tetragonal BAl$_{2}$As$_{2}$Sb (I-4m2, tetragonal) | PBEsol | c$_{44}$: 43.22 GPa | Poisson's ratio (Voigt–Reuss–Hill average): 0.278 | Vickers hardness H$_{V}$ from an empirical formula: 5.992 GPa | longitudinal acoustic velocity (polycrystalline average): 5.460 km s⁻¹ | S-wave velocity of the polycrystalline material: 3.028 km s⁻¹ | θ$_{D}$ from the mean sound velocity: 361.1 K
tetragonal SnSi$_{5}$ (I-4m2, tetragonal), under biaxial strain of +1.5% in the (001) plane | LAK | E(ε) − E(0): 5.019 meV atom⁻¹ | ⟨σ$_{∥}$⟩ (tension positive): 2.329 GPa
trigonal AlCuTi (P3m1, trigonal) | PBEsol | ρ$_{calc}$: 5.315 g cm⁻³ | mean distance to the closest neighbouring atom: 2.654 Å | unit-cell parameter a: 2.737 Å | length of lattice vector c: 6.664 Å | average of the 12 shortest interatomic distances from the Ti site: 2.759 Å
hexagonal RuTa$_{2}$N$_{3}$ (P-62m, hexagonal) | r2SCAN+SOC | density of states within about 0.2 eV of the Fermi energy: 0.338 states/eV per atom | ħω_p (directional average): 4.056 eV | intraband plasma energy for polarisation parallel to the basal plane: 3.252 eV | c-axis Drude plasma frequency: 5.310 eV | product of resistivity and electron mean free path, averaged over directions: 14.88 10⁻¹⁶ Ω m² | ρ$_{0λ}$ within the basal plane: 20.85 10⁻¹⁶ Ω m²
tetragonal Ca$_{2}$TeSe (P4/mmm, tetragonal) | PBEsol | V/N: 28 Å³ per atom
tetragonal NbSiC$_{2}$ (P-4m2, tetragonal) | revPBE (remark: doubtful: it includes the strain energy of another functional's geometry) | formation enthalpy: 0.2 eV atom⁻¹
cubic Sn$_{7}$Ge (P-43m, cubic) | PET-OMAD-S (machine-learned potential) | formation enthalpy: 0.0 eV atom⁻¹
hexagonal Ga$_{2}$La (P6/mmm, hexagonal) | PBEsol | density of states within about 0.2 eV of the Fermi energy: 0.557 states/eV per atom | average Fermi velocity: 4.518 10⁵ m/s | ħω_p (directional average): 3.898 eV | intraband plasma energy for polarisation parallel to the basal plane: 4.143 eV | c-axis Drude plasma frequency: 3.355 eV | product of resistivity and electron mean free path, averaged over directions: 16.96 10⁻¹⁶ Ω m²
ZnH2O2 (P-3m1) | PBE+D3(BJ) | calculated band gap: 2.5 eV
hexagonal SnRbAs (P6$_{3}$mc, hexagonal) | PET-MAD-S 1.6 (machine-learned potential) | formation enthalpy: -0.5 eV atom⁻¹
NiAs-type nickel(II) telluride (P6$_{3}$/mmc, hexagonal) | PW91 | calculated band gap: 0.0 eV
C (Fd-3m) | PBEsol | B$_{0}$: 450 GPa [experimental value: bulk modulus = 443 GPa (diamond, polycrystal, CVD diamond)]
tetragonal ZnMg$_{2}$O$_{3}$ (I4/mmm, tetragonal), under biaxial strain of +0.75% in the (001) plane | MS2 | harmonic average of the effective mass of holes over crystal directions: 0.843 m0
hexagonal MoW$_{2}$N$_{3}$ (P-6m2, hexagonal) | PBEsol | B$_{0}$: 387 GPa
Ruddlesden-Popper strontium orthotitanate (I4/mmm, tetragonal) | PBEsol | V/N: 13 Å³ per atom [experimental value: volume = 13.58 Å³/atom (diffraction)]
delafossite copper gallium oxide | vdW-DF-cx | calculated direct gap E$_{g}$,dir: 1.519 eV [experimental value: CuGaO2 (Pna21): band gap = 1.47 eV (powder, diffuse reflectance absorption edge)]
rhombohedral Mo$_{3}$Ta$_{2}$ (R-3m, rhombohedral) | r2SCAN | B$_{0}$: 247 GPa
rhombohedral LuBSe$_{3}$ (R-3c, rhombohedral) | PBEsol (remark: doubtful) | effective mass of electrons: 0.55 m0
zinc-blende boron phosphide, under biaxial strain of -0.75% in the (110) plane | GFN1-xTB (tight binding) | effective mass of electrons: 0.52 m0 [experimental value: unstrained BP (zincblende, F-43m): electron mass = 0.67 m_e (300 K)]
body-centered tetragonal indium, under biaxial strain of +0.5% in the (110) plane | PBEsol (remark: doubtful) | E(ε) − E(0): 0.366 meV atom⁻¹
CaAl2Si2-type Mg$_{2}$BaAs$_{2}$ | HSEsol | calculated band gap: 1.7 eV
orthorhombic Si$_{2}$CSn (Fmm2, orthorhombic), uniaxial strain ∥ [001]: -1% | PET-OMat-S (machine-learned potential) | E(ε) − E(0): 0.933 meV atom⁻¹ | axial stress under uniaxial loading (tensile positive): -1.534 GPa
tetragonal ZnMgTe$_{2}$ (P-4m2, tetragonal) | PBE | effective mass of electrons: 0.14 m0
ScAl2N3 (P3m1), +2% uniaxial strain along [0001] | GLLB-SC | effective mass of electrons: 1.27 m0